Computed values

| compound | space group | case | theory | remark | result | experiment |
|---|---|---|---|---|---|---|
| Ni₂AgGa | I4/mmm | - | r²SCAN-L | - | formation energy -0.06 eV/atom | - |
| LuMoN₃ | Ama2 | - | DFT (PBEsol) | - | volume 13.8 Å³/atom | - |
| Cu₃BiSe₄ | P4̄3m | - | v2-sregTM | - | computed band gap 0.00 eV | - |
| SrIrGa₃ | I4mm | - | SCAN | - | density of states within about 0.2 eV of the Fermi level 0.471 states/eV per atom | - |
| zincblende cadmium selenide | F4̄3m | - | DFT (PBEsol) | - | volume 28.2 Å³/atom | CdSe (P63mc): volume 28.05 Å³/atom (diffraction) |
| CsAcF₄ | P4/mmm | +3% uniaxial strain along [001], other dimensions held | DFT (r2SCAN) | without LO-TO splitting | highest zone-center phonon frequency 340 cm-1 | - |
| NaBiSn2O6 | Imm2 | - | r²SCAN+D3(BJ)-ATM | without LO-TO splitting | highest zone-center phonon frequency 744 cm-1 | - |
| Li₂AlRhO₄ | P2/m | - | DFT (PBEsol) | without LO-TO splitting | highest zone-center phonon frequency 620 cm-1 | - |
| Pb₂ZnS₃ | Immm | - | mBJ | doubtful | hole mass (harmonic mean over directions) 0.347 m_e | - |
| HfMoSn₂S₈ | C2/m | at 1 GPa | HSE03 | - | volume 22.7 Å³/atom | - |
| SrMg₂Y | P4/mmm | - | hybrid DFT (HSE06) | doubtful: it includes the strain energy of another functional's geometry | formation energy -0.06 eV/atom | - |
| hcp Pb | P63/mmc | started as C2/m | HSE12s | - | computed band gap 0.00 eV | Pb (phase not stated): band gap 0 eV (a metal, no gap) |
| SrLa2AlO | P4/mmm | - | hybrid DFT (HSE06) | - | bulk modulus 62 GPa | - |
| ordered CdSe₀.₂Te₀.₈ | I4̄ | - | DFT (r2SCAN) | - | hole mass (harmonic mean over directions) 0.213 m_e | - |
| wurtzite boron nitride | - | +1% biaxial strain in the (11-20) plane | hybrid DFT (HSE06) | - | computed band gap 6.63 eV | unstrained BN (h-BN, P63/mmc): band gap 6.1 eV |
| Al₂ScSn | P4/mmm | on the lattice of Mg2ScSn | DFT (r2SCAN) | - | mean distance to the nearest neighbour 3.080 Å; mean distance from the Al site to its 12 nearest neighbours 3.131 Å | - |
| AlB2N3 | Cmc21 | at 8 GPa | evGW0@PBEsol | - | computed smallest direct gap 6.484 eV | - |
| NiWS₄ | P2/c | - | DFT (PBEsol) | - | volume 15.8 Å³/atom | - |
| Ba3Fe2S6 | I4/mmm | - | hybrid DFT (HSE06) | not the ground state | formation energy -1.54 eV/atom | - |
| BaPd₂Zn | R3̄m | - | optB88-vdW | - | volume 24.0 Å³/atom | - |
| CdHgC4N4Se2S2 | C2 | - | DFT (PBEsol) | - | bulk modulus 5 GPa | - |
| Mg2Cu3Sb | R-3m | - | MACE-MPA-0 (machine-learned potential) | - | volume 16.9 Å³/atom | - |
| ZrTiW₂N₂ | Amm2 | - | DFT (r2SCAN) | - | lattice constant a 3.041 Å; lattice constant b 7.014 Å; lattice constant c 7.401 Å; density 11.25 g/cm³; mean distance to the nearest neighbour 2.048 Å | - |
| Sb₄Se₃ | R3̄m | -2% uniaxial strain along [1-100] | rev-vdW-DF2 | - | lowest optical phonon at the zone centre (negative if imaginary) 31.21 cm⁻¹ | - |
| TiSi5C6 | P3m1 | - | PET-MAD-S 1.6 (machine-learned potential) | - | formation energy -0.30 eV/atom | - |
| InVO₂ | R3̄m | +3% shear strain between [0001] and [1-100] | optB88-vdW+U | - | density of states within about 0.2 eV of the Fermi level 0.096 states/eV per atom; spin polarisation near the Fermi level -0.01 %; largest spin moment on one atom 1.881 μB | - |
| Sn₇Se₂Te₅ | C2/m | +4.5% shear strain between [100] and [010] | hybrid DFT (HSE06) | - | computed band gap 0.00 eV | - |
| wurtzite-derived zinc silicon nitride | - | +3.6% shear strain between [001] and [100] | DSH | doubtful: differences from other cells or methods may come from unequal k-meshes, smearings or other settings | computed smallest direct gap 5.813 eV | - |
| ordered Sr₀.₇₅Ca₀.₂₅Br₂ | I4/mmm | - | SevenNet-0 (machine-learned potential) | - | bulk modulus 30 GPa | - |
| NiCuSn4 | P4/mmm | - | DFT (PBEsol) | - | volume 20.8 Å³/atom | - |
| RbNiAsF₆ | P3 | - | DFT (PBEsol) | doubtful | mean electron effective mass 8.82 m_e | - |
| ordered Mg₀.₂Cd₀.₈S | R3m | -1.2% biaxial strain in the (11-20) plane | PBE0 | - | computed smallest direct gap 3.024 eV; energy relative to the unstrained cell 2.076 meV/atom; mean in-plane stress, positive in tension -1.108 GPa | - |